Simulation summary

ScLuO3 (space group P-6m2); SevenNet-l3i5 (machine-learned potential) (remark: without LO-TO splitting); highest optical phonon frequency at Γ: 720 cm-1
Cs2Hg3Zr2S8 (space group P-1); r2SCAN+rVV10; formation energy per atom: -1.2 eV/atom
Al₂ScGaN₄ (space group Cm); rVV10; theoretical band-gap energy: 2.0 eV
Bi₂BaO₄ (space group R3̄m); rVV10; reciprocal of the direction-averaged inverse hole effective mass: 1.106 m0
TlZr₄Sc (space group Cmmm); PBEsol; elastic Debye temperature θD: 244.6 K
skippenite (Bi₂Se₂Te); HSE06+D3(BJ); theoretical band-gap energy: 1.1 eV [lab value: Bi2Se2Te (alloy, R-3m): band gap 0.25 eV (ARPES at 10-80 K)]
SnCd₄Se₅ (space group I4/mmm), +2% uniaxial strain along [110]; LDA; volume: 23 Å³ per atom
Sn₃Ge₄C (space group P3m1), at 6 GPa; r2SCAN; softest optical mode frequency at q = 0 (negative if unstable): 14.94 cm-1
AlSc₂Si₂ (space group Immm); PBEsol; volume: 17 Å³ per atom
ScAgFr₂Br₂Cl₄ (space group I4/mmm); PBEsol; reciprocal of the direction-averaged inverse hole effective mass: 0.714 m0; GH: 10.70 GPa; Young's modulus E in the Hill approximation: 28.52 GPa; elastic stiffness coefficient c11: 43.14 GPa; elastic stiffness coefficient c12: 14.97 GPa
CuMgO₂ (space group Cmme), +3% uniaxial strain along [010], other dimensions held; PBEsol (remark: without LO-TO splitting); highest optical phonon frequency at Γ: 503 cm-1
Ga₄PN₃ (space group P6₃mc); HISS; theoretical band-gap energy: 2.6 eV
AlGa₂InSb₄ (space group I4̄), +3% uniaxial strain along [110]; r2SCAN; strain averaged over the two transverse directions: -0.735 %
PbCa₂SrTeSe₃ (space group Pm); PET-OMAD-S (machine-learned potential); softest optical mode frequency at q = 0 (negative if unstable): 36.57 cm-1
Al₈LaZn₃ (space group P3m1); PBEsol; softest optical mode frequency at q = 0 (negative if unstable): -85.50 cm-1
AgAlO2 (space group P63/mmc), +3.38% shear strain between [11-20] and [0001]; PBEsol on HSE06 bands + spin-orbit coupling; one-third of the trace of the electron mobility tensor at room temperature: 100.7 cm2/V·s
In₂Ga₄PSb₅ (space group P3m1), -1.2% biaxial strain in the (11-20) plane; PBEsol; theoretical band-gap energy: 0.0 eV
cotunnite (lead dichloride), at 2 GPa; PBEsol; bulk modulus: 42 GPa [lab value: PbCl2 (orthorhombic, Pnma) at ambient pressure: bulk modulus 28.94 GPa (298 K, adiabatic, Hill average of single-crystal constants, Brillouin scattering elastic constants)]
ZnCdMg₂Se₄ (space group I4̄2m); r2SCAN; electron effective mass m*: 0.17 m0
PtAg₃Mg₄Sb₄ (space group P4̄3m); PBEsol (remark: doubtful); ΔH_mix relative to MgPtSb (F4̄3m) and MgAgSb (F4̄3m): -7.229 meV/atom
Al₄Pt₂Ru (space group R3̄m), +2% uniaxial strain along [0001]; LDA; electronic density of states near the Fermi level (within about 0.2 eV): 0.256 states/eV per atom
B-vanadia (space group C2/c); r2SCAN; volume: 10 Å³ per atom [lab value: V2O5 (Pmmn): volume 12.80 Å³/atom (292 K, diffraction)]
BiSrO₃ (space group R3); r2SCAN; volume: 16 Å³ per atom [lab value: BiSrO3 (P21/c): volume 15.38 Å³/atom (diffraction)]
MgY3GaSi (space group I4/mmm); HSE06; volume: 24 Å³ per atom
cubic perovskite caesium calcium bromide (space group Pm3̄m), +1% uniaxial strain along [001]; PBE0; theoretical band-gap energy: 6.4 eV
Na3HgF6 (space group R3), at 16 GPa; optPBE-vdW (remark: doubtful: the average over energy may be far from the value at the Fermi level itself, and can even change the other way); electronic density of states near the Fermi level (within about 0.2 eV): 0.921 states/eV per atom
BaSr3O4 (space group Pm-3m), at 8 GPa; HSE06; theoretical Eg^dir: 3.624 eV
TiZr₂NbN₄ (space group Pmm2), on the lattice of HfZr2TiN4; mBEEF; electronic density of states near the Fermi level (within about 0.2 eV): 0.369 states/eV per atom
NiIrSrBaO₆ (space group F4̄3m); r2SCAN; volume: 13 Å³ per atom
Ti2CAs (space group R3m); HSE03; electronic density of states near the Fermi level (within about 0.2 eV): 0.547 states/eV per atom; mean carrier speed at the Fermi energy: 4.314 10⁵ m/s
MgO (magnesia) (space group P3m1), on the lattice of ZnO; GW (G₀W₀@HSE06); theoretical Eg^dir: 6.795 eV [lab value: unstrained MgO (Fm-3m): band gap 7.8 eV (direct)]
Si₅GeSn₄ (space group I4̄m2); HSE06; volume: 26 Å³ per atom